Computed values

Within r2SCAN, HfCo2 in Fd-3m is found to have a lattice constant a of 6.789 Å. In experiments on it, a = 6.896 Å (C15, 298 K).
Within r2SCAN, B substituting for N (site 1 of 5) in Ti3Cr3CN5 in P3m1 (1 in 20) (remark: not the ground state) is found to have a lattice constant a of 2.994 Å, a lattice constant c of 14.55 Å, a mean distance from the doped site to its 6 nearest neighbours of 2.136 Å and a change in volume per atom of 0.590 %.
Ag4Sn2Se5 in R-3m was studied in r2SCAN, where its lattice constant a equals 4.189 Å, its lattice constant c equals 54.87 Å, its density equals 6.354 g/cm³, its mean distance to the nearest neighbour equals 2.700 Å and its shortest distance between two atoms equals 2.549 Å.
Mn substituting for Mo in RbMo3S3 in P63/m (16.7% Mn) was studied in r2SCAN, where its lattice constant a equals 9.069 Å, its lattice constant c equals 4.376 Å, its mean distance from the doped site to its 10 nearest neighbours equals 2.580 Å and its change in volume per atom equals -1.413 %.
Within r2SCAN, a substitutional Al impurity at the B site in Ag2B2MnO6 in R-3 (1 in 8) is found to have a lattice constant a of 4.819 Å, a lattice constant c of 17.40 Å, a mean distance from the doped site to its 3 nearest neighbours of 1.799 Å and a change in volume per atom of 0.957 %.
LaMn12 in I4/mmm was studied in PBEsol (remark: doubtful), where its lattice constant a equals 8.320 Å and its lattice constant c equals 4.522 Å.
A substitutional Te impurity at the S site (site 2 of 4) in Hg3Zn4S7 in I-4m2 (1 in 14) was studied in r2SCAN, where its lattice constant a equals 3.976 Å, its lattice constant c equals 40.23 Å, its mean distance from the doped site to its 4 nearest neighbours equals 2.668 Å and its change in volume per atom equals 2.692 %.
Within PBEsol, a substitutional Ge impurity at the Pt site in L12 CrPt3 in Pm-3m (8.33% Ge) is found to have a lattice constant a of 3.867 Å, a mean distance from the doped site to its 12 nearest neighbours of 2.729 Å and a change in volume per atom of 0.386 %.
Ca3SiO in Imma was studied in HSE06, where its lattice constant a equals 6.645 Å, its lattice constant b equals 9.400 Å and its lattice constant c equals 6.667 Å. In experiments on it, a = 6.668, b = 9.43, c = 6.668 Å (single crystal, 295 K, single-crystal XRD, on the paper's own axes).
Within r2SCAN, CdHg5STe5 in Cm is found to have a lattice constant a of 15.16 Å, a lattice constant b of 4.579 Å and a lattice constant c of 12.87 Å.
Within r2SCAN, InAlB4N6 in P3m1 is found to have a lattice constant a of 2.803 Å and a lattice constant c of 14.20 Å.
Ba2Ga6SiGe in Amm2 was studied in r2SCAN, where its lattice constant a equals 6.604 Å, its lattice constant b equals 6.615 Å, its lattice constant c equals 10.19 Å, its density equals 5.919 g/cm³, its mean distance to the nearest neighbour equals 2.762 Å and its mean distance from Ba to its 18 nearest neighbours equals 3.536 Å.